First-principles data

Formula  Space group  Method  Remark  Result  measured
beta-BeI2  -  B3LYP  it relaxed far from the starting structure  calculated VBM–CBM gap 5.64 eV  -
β-SeCl4  -  vdW-DF2  -  cell parameter a 16.754 Å; b-axis length 10.232 Å; lattice constant c 15.073 Å; unit-cell angle β 116.78 degrees  -
langasite-type Sr3Ga3TaSi2O14  -  GGA-PBEsol  -  cell parameter a 8.282 Å; lattice constant c 5.068 Å  a = 8.293, c = 5.078 Å (diffraction)
EuCdGeS4  Ama2  PBE0  -  site-resolved spin magnetic moment of Eu 6.92 μ_B  -